Calculations on Ba3Pd2 in P63/mmc, #194 with DFT (PBEsol) yield a theoretical density of 6.12 g/cm3, a decomposition energy (negative if stable) of 34 meV per atom and an electronic DOS g(E_F) of 0.39 per eV per atom.

With r2SCAN meta-GGA, we obtain for a (001)-oriented Ti3BN surface in P21/m, #11 a surface energy σ of 2.87 J/m2.

Calculations on the (31-1) surface of Sr2ErNbO6 in C2/m with r2SCAN meta-GGA (remark: perhaps lowered by a distortion) yield a surface energy σ of 1.18 J/m2.

Calculations on Ba2NF in R-3m with HSE06 hybrid DFT yield a calculated direct band gap of 1.85 eV and a calculated SOC-corrected band gap of 1.84 eV.

Calculations on CaCdO2 in I41/amd with HSE06 hybrid DFT yield a calculated bandgap energy of 2.52 eV. As measured, Cd0.5Ca0.5O (alloy, Fm-3m) has an optical gap of 2.83 eV.

With r2SCAN meta-GGA, we obtain for a (0001)-oriented BaSr2Mg2Cu2P4 surface in P-3m1, #164 a surface energy σ of 0.77 J/m2.

Calculations on a (101)-oriented ErRh3Si2 surface in Imma, #74 (alternate slab termination) with r2SCAN meta-GGA yield a surface energy σ of 1.92 J/m2.

With r2SCAN meta-GGA, we obtain for Sr8Ca7PdO16 in P-1 a cell volume per atom of 15.5 Å³ per atom.

Calculations on Nb2O5 in Pbam, #55 with r2SCAN meta-GGA yield an ε_∞ (r2SCAN) of 6.34.

Calculations on Sc2HfTiOs4 in I4/mmm, #139 with r2SCAN meta-GGA yield a shear modulus of 104 GPa and a Young's modulus of 268 GPa.

Calculations on Gd2Mo2O7 in Fd-3m with r2SCAN meta-GGA yield a cell volume per atom of 12.6 Å³ per atom.

Calculations on VSbO5 in P212121 with r²SCAN+rVV10 yield a calculated bandgap energy of 2.74 eV.

With r²SCAN+rVV10, we obtain for a (100)-oriented Ca3SnTe4 surface in I4/mmm, #139 a surface energy σ of 0.40 J/m2.

With r2SCAN meta-GGA, we obtain for Cu3AuZn2 in C2/m a theoretical density of 10.84 g/cm3, a decomposition energy (negative if stable) of 23 meV per atom, a cohesive energy of the solid of 3.11 eV per atom and an electronic DOS g(E_F) of 0.27 per eV per atom.

With r2SCAN meta-GGA, we obtain for Sc8As4S3 in C2/m, #12 a cell volume per atom of 20.1 Å³ per atom.

Calculations on a (110)-oriented Lu2Si2O7 surface in Fd-3m, #227 (against: GaAs) with band alignment (HSE06, as a correction to r²SCAN) yield a HSE06 conduction band offset relative to GaAs of 3.83 eV, an E_v(GaAs) − E_v at the HSE06 level of 1.80 eV and a minimum carrier injection barrier from GaAs at the lowest-energy surface in HSE06 of 1.80 eV.

Calculations on a (011)-oriented Sr4Mg2WTeO12 surface in P-1, #2 with r²SCAN+rVV10 yield a surface energy σ of 1.63 J/m2.

Calculations on the (301) surface of Na3PbNb4O12 in Im-3 with r2SCAN meta-GGA yield a surface energy σ of 1.16 J/m2.

With r2SCAN meta-GGA, we obtain for KBeP in P63/mmc a cell volume per atom of 20.8 Å³ per atom.

Calculations on dhcp Al with r2SCAN meta-GGA yield a shear modulus of 38 GPa and a Young's modulus of 101 GPa. In experiments on Al (Fm-3m), the shear modulus is 24.5 GPa and the Young's modulus is 70 GPa (bulk).

With r2SCAN meta-GGA, we obtain for the (101) facet of K2(NO2)(NO3) in P-1, #2 a surface energy σ of 0.15 J/m2.

Calculations on Zr6Ga3Si in Amm2, #38 with r2SCAN meta-GGA yield an incompressibility of 120 GPa.

With r2SCAN meta-GGA, we obtain for HfCo5 in F-43m, #216 a formation enthalpy of -0.12 eV per atom.

Calculations on a (211)-oriented C16 CuAl2 surface with r2SCAN meta-GGA yield a surface energy σ of 1.25 J/m2.

Calculations on KRh4Zn2As2 in P4/mmm, #123 with r2SCAN meta-GGA yield a cell volume per atom of 17.7 Å³ per atom.

Calculations on In on Ge's site in SnGe7 in P-43m with the study of a defect (r²SCAN, against HSE06's band edges) yield a defect formation energy (DFE) with E_F at the center of the band gap, under defect-favoring growth conditions of 0.35 eV.

Calculations on MnFeOs3 in Cmcm with r2SCAN meta-GGA yield a highest magnetic moment on any atom of 2.98 μ_B.

Calculations on the H interstitial (H_i) in r-BN with r²SCAN+rVV10, against HSE06's band edges yield a donor ionisation energy (E_C − E_D) of 2.43 eV, an acceptor transition level relative to the valence band maximum of 2.97 eV, a trap depth of the deepest defect level, relative to the nearest band edge of 2.43 eV and an E_f(H_i⁺, E_F = E_VBM) of -0.19 eV.

With r2SCAN meta-GGA, we obtain for CuAl2PN4 in I-42m, #121 a calculated direct band gap of 2.99 eV.

With r²SCAN+rVV10, we obtain for the (211) surface of K4AgBiSe in Imma (remark: perhaps lowered by a distortion) a surface energy σ of 0.37 J/m2.

With r2SCAN meta-GGA, we obtain for ThGe in Fm-3m a shear modulus of 48 GPa and a Young's modulus of 123 GPa.

With HSE06 hybrid DFT, we obtain for A-type Dy2O3 (remark: 4f levels left out) a calculated bandgap energy of 5.75 eV. When Dy2O3 (Ia-3) is measured, the band gap is 4.9 eV (optical edge).